Task: estimate the GGA-PBEsol result for a neutral oxygen monovacancy (V_O) (6-fold site) in NbO6ScSr2 (I4/m) (30-atom cell).
Answer: theoretical widest gap near the Fermi level 2.461 eV and theoretical gap between filled and empty levels 0.000 eV

Task: estimate the HSE06@PBE result for ordered Hf0.25Zr0.75O2 (I-42m).
Answer: theoretical widest gap near the Fermi level 6.163 eV and theoretical gap between filled and empty levels 6.163 eV

Q: What does r²SCAN give for half-Heusler FeNbSb?
A: The theoretical widest gap near the Fermi level is 0.732 eV and the theoretical gap between filled and empty levels is 0.732 eV.
Measurements on FeNbSb (F-43m) find a band gap of 0.51 eV (at an unstated temperature, from high-temperature transport measurements).

Task: estimate the GGA-PBEsol result for C5Hf2Si3 (P3m1).
Answer: theoretical widest gap near the Fermi level 1.133 eV and theoretical gap between filled and empty levels 1.133 eV

Q: What does HSE03 give for a neutral zinc monovacancy (V_Zn) (site 1 of 2) in AgInSe4Zn2 (P1) (32-atom cell) (remark: doubtful: the moment doesn't fit the electron count, so bands are partly filled on this k-mesh)?
A: The theoretical widest gap near the Fermi level is 0.798 eV, the theoretical gap between filled and empty levels is 0.000 eV, the net spin moment of the cell is 1 μB and the largest spin moment on one atom is 0.172 μB.

Task: estimate the HSE06@PBE result for a neutral Te vacancy in Mg3ZnS2Te2 (Cmm2) (32-atom cell).
Answer: theoretical widest gap near the Fermi level 2.348 eV and theoretical gap between filled and empty levels 2.348 eV

Task: estimate the HSE result for a neutral tellurium antisite on the lead site (Te_Pb) in a sheet of CPbSiTe (36-atom cell).
Answer: theoretical widest gap near the Fermi level 1.240 eV and theoretical gap between filled and empty levels 0.149 eV

Q: What does GGA-PBE give for a neutral sulfur monovacancy (V_S) in CuGaSSe (Cc) (under +0.75% of biaxial strain in the (001) plane ({001} on the underlying tetragonal axes), 32-atom cell)?
A: The theoretical widest gap near the Fermi level is 0.557 eV and the theoretical gap between filled and empty levels is 0.557 eV.
Experimentally, undoped CuGaSSe (I-42d) has an optical gap of 1.92 eV (temperature not clearly stated, probably 77 K, absorption).

Q: What does PBE+D3 give for a gallium dopant on an aluminum site (Ga_Al) (site 1 of 3) in AlAsInP (P3m1) (1 in 9)?
A: The theoretical widest gap near the Fermi level is 0.727 eV and the theoretical gap between filled and empty levels is 0.727 eV.

Task: estimate the DFT-LDA result for TiSnS4 (P3m1).
Answer: theoretical widest gap near the Fermi level 0.269 eV and theoretical gap between filled and empty levels 0.269 eV

Task: estimate the HSE06@PBE result for ordered Si0.25Ge0.75 (P-4m2).
Answer: theoretical widest gap near the Fermi level 0.840 eV and theoretical gap between filled and empty levels 0.840 eV

Q: What does HSE06@PBE give for AlBN2 (Cm)?
A: The theoretical widest gap near the Fermi level is 4.355 eV and the theoretical gap between filled and empty levels is 4.355 eV.